monoclinic ordered PbS0.25Se0.5Te0.25 [C2/m, No. 12], +1.5% biaxial strain in the (001) plane / r²SCAN / distance from sulfur to the furthest atom in its first coordination sphere 3.081 Å / strain perpendicular to the (001) plane -1.137 %
Ti4CdC2As [P-6m2], on the lattice of Hf4CdC2As / LDA / density of states within about 0.2 eV of the Fermi energy 0.851 states/eV per atom
tetragonal ordered Sc0.5Ga0.25Al0.25N [I-4, No. 82], -1.5% uniaxial strain along [110] / DSH / calculated smallest valence-to-conduction band gap at the same k-point 4.772 eV
alpha-Pd3Nb / PBEsol / density of states within about 0.2 eV of the Fermi energy 0.467 states/eV per atom / average Fermi velocity 4.570 10⁵ m/s
orthorhombic AgLuBaS3 [Cmcm, No. 63], -0.5% biaxial strain in the (001) plane / PBEsol / orientationally averaged effective hole mass (harmonic average) 0.514 mₑ
cubic ordered Cd0.75Hg0.25S [Pm-3m, No. 221] / PBEsol / volume per atom 19.8 A^3/atom
rhombohedral IrKTe2 [R-3m, No. 166] / HSE06 / calculated smallest valence-to-conduction band gap at the same k-point 1.711 eV / Hill shear modulus 27.31 GPa / E_Hill 69.05 GPa / C11 125.7 GPa / C12 36.34 GPa / C13 25.75 GPa
tetragonal ordered CdS0.8Te0.2 [I-4, No. 82] / DD-RSH-CAM / calculated band gap 2.08 eV [observed: CdS0.8Te0.2 (alloy, wurtzite, P63mc): optical gap 2.0 eV (film, direct allowed transition, optical transmission)]
tetragonal Ni3Pd2PtMn4 [P4mm, No. 99] / MACE-MPA-0 (machine-learned potential) / bulk modulus 164 GPa
triclinic C8H14O4 [P1, No. 1], +1% biaxial strain in the (010) plane, other dimensions held / r²SCAN+D3(BJ) / average in-plane stress (tensile positive) 0.335 GPa
tetragonal ordered Mg0.25Zn0.25Hg0.5Te [I-42m, No. 121] / optB88-vdW / average electron effective mass 0.04 mₑ
rhombohedral AgDySe2 [R-3m, No. 166] / PBEsol / calculated density 7.809 g/cm^3 / nearest-neighbor distance averaged over all atoms 2.833 Å / lattice parameter along the a axis 4.131 Å / lattice parameter c 18.49 Å / mean Ag-site bond distance (CN = 6) 2.827 Å [observed: AgDySe2 (tetragonal, AgYbS2 type, I41md): density 7.29 g/cm³ (X-ray)]
orthorhombic BaSi2 [Pnma] / HSE06 / calculated smallest valence-to-conduction band gap at the same k-point 1.383 eV [observed: BaSi2 (Pnma): smallest direct gap 1.39 eV (film, 500 nm, 295 K, direct absorption edge from photocurrent spectrum)]
monoclinic CrVB2 [Pm, No. 6] / SevenNet-0 (machine-learned potential) / volume per atom 8.7 A^3/atom
Cd6BeS3Te4 [R3m] / r²SCAN / orientationally averaged effective hole mass (harmonic average) 0.300 mₑ
hexagonal GaPt2 [P6_3/mmc, No. 194] / optB88-vdW / density of states within about 0.2 eV of the Fermi energy 0.287 states/eV per atom
tetragonal Ga3Co3MoTi [P-4m2, No. 115] / PET-OMat-S (machine-learned potential) / Hill shear modulus 29.51 GPa / E_Hill 83.48 GPa / C11 191.0 GPa / C12 187.6 GPa / C13 129.9 GPa / C33 197.7 GPa
tetragonal MnK2Br4 [I4/mmm, No. 139] / PBEsol+SOC (remark: not the ground state) / magnetization M 0.71 μB/atom
trigonal ordered Hg0.25Cd0.75S0.75Te0.25 [P3m1, No. 156] / HSE06 (remark: doubtful: it includes the strain energy of another functional's geometry) / ΔEf -0.53 eV per atom
Sc2TaNbO8 [Pnc2], -1.2% biaxial strain in the (001) plane / r²SCAN / strain energy Es 4.098 meV/atom / average in-plane stress (tensile positive) -4.454 GPa
tetragonal PtNiW2 [P4/mmm, No. 123] / r²SCAN / calculated density 18.02 g/cm^3 / nearest-neighbor distance averaged over all atoms 2.659 Å
trigonal Sc3PBi2 [P-3m1, No. 164] / r²SCAN / density of states within about 0.2 eV of the Fermi energy 0.251 states/eV per atom
monoclinic ordered Hg0.2Mg0.4Zn0.4Se0.2Te0.8 [Cm, No. 8] / PBEsol (remark: doubtful: the gap is so narrow that the bands may be inverted) / orientationally averaged effective hole mass (harmonic average) 0.154 mₑ
rhombohedral Hf4C3O [R-3m, No. 166] / PBEsol / volume per atom 12.2 A^3/atom
cubic La2CaO4 [Fd-3m, No. 227] / MS1 / ΔEf -3.31 eV per atom
RuBi2 [Pnnm] / PBEsol / bulk modulus 107 GPa
orthorhombic NiVSi [Pnma, No. 62] / SOGGA / volume per atom 11.8 A^3/atom
BeTe [F-43m] / r²SCAN / calculated band gap 2.38 eV [observed: band gap 2.8 eV (zinc blende, 300 K, indirect, optical reflection)]
orthorhombic ordered Cd2Mg0.5Hg0.5BeTe4 [Imm2, No. 44] / PET-OMat-S (machine-learned potential) / volume per atom 32.4 A^3/atom
tetragonal CS2 (carbon bisulfide) [P4_2/mnm, No. 136], at 2 GPa / DD-r²SCANH / calculated smallest valence-to-conduction band gap at the same k-point 4.141 eV
COS [R3m], at 1.5 GPa / rev-vdW-DF2 / lowest zone-center optical phonon frequency (negative if imaginary) 134.6 cm⁻¹
trigonal ordered GaP0.5As0.5 [P3m1, No. 156], on the lattice of In2PAs / MACE-MPA-0 (machine-learned potential) (remark: without LO-TO splitting) / highest-frequency Γ mode without LO–TO splitting 272 cm⁻¹